DFT results

[r2SCAN+rVV10] orthorhombic BaLaCuS₃ (barium lanthanum copper sulfide) (Cmcm): shear modulus μ = 21 GPa, E = 56 GPa
[r2SCAN] Zr5V2H13 (I-4m2): formation enthalpy = -0.51 eV atom⁻¹
[r2SCAN] monoclinic AgTiF₆ (silver titanium fluoride) (C2): crystallographic density Dx = 3.93 g/cm3, atomisation energy per atom = 4.32 eV atom⁻¹
[r2SCAN+rVV10] hexagonal LiI: magnetic moment = 0.00 Bohr magnetons per atom
[HSE06] monoclinic Li₂CO₃ (Cc): theoretical band gap = 6.88 eV [experimental value: Li2CO3 (C2/c): optical gap 7.5 eV (roughly, between 7.1 and 7.6 eV by the onset's assumed shape, at 295 K, by reflection electron energy loss spectroscopy)]
[HSE06] tetragonal Li₂BeSe₂ (lithium beryllium selenide) (P4̄m2): average volume per atom = 17.0 Å3/atom
[PBE] monoclinic Rb₄PtCrSe₄ (rubidium platinum chromium selenide) (P2₁): average volume per atom = 31.8 Å3/atom
[r2SCAN+U] orthorhombic K₂TiO₃ (potassium titanium oxide) (Cmc2₁), NSP calculation: theoretical smallest valence-to-conduction band separation at the same k-point = 4.45 eV
[r2SCAN+rVV10] PbThOS2 (P4/nmm): formation enthalpy = -2.26 eV atom⁻¹
[r2SCAN+rVV10] monoclinic HgN₂O₆ (P2₁/c): magnetic moment = 0.00 Bohr magnetons per atom
[r2SCAN+D4] SeOBr2 (P21): average volume per atom = 28.5 Å3/atom
[PBE] monoclinic NaSb (sodium antimonide) (P2₁/c): formation enthalpy = -0.34 eV atom⁻¹ [experimental value: formation enthalpy -62.75 kJ/mol (298.15 K, National Bureau of Standards selected value)]
[r2SCAN+rVV10] tetragonal TcNbPbKO₆ (P4mm): magnetic moment = 0.00 Bohr magnetons per atom
[r2SCAN] Fe3Ir4Al (P-3m1): formation enthalpy = -0.41 eV atom⁻¹
[PBE] monoclinic MoO₂Cl₂ (C2/m): formation enthalpy = -1.50 eV atom⁻¹ [experimental value: MoO2Cl2 (phase not stated): formation enthalpy -169.8 kcal/mol]
[r2SCAN0] cubic perovskite CaCsBr₃: average volume per atom = 37.1 Å3/atom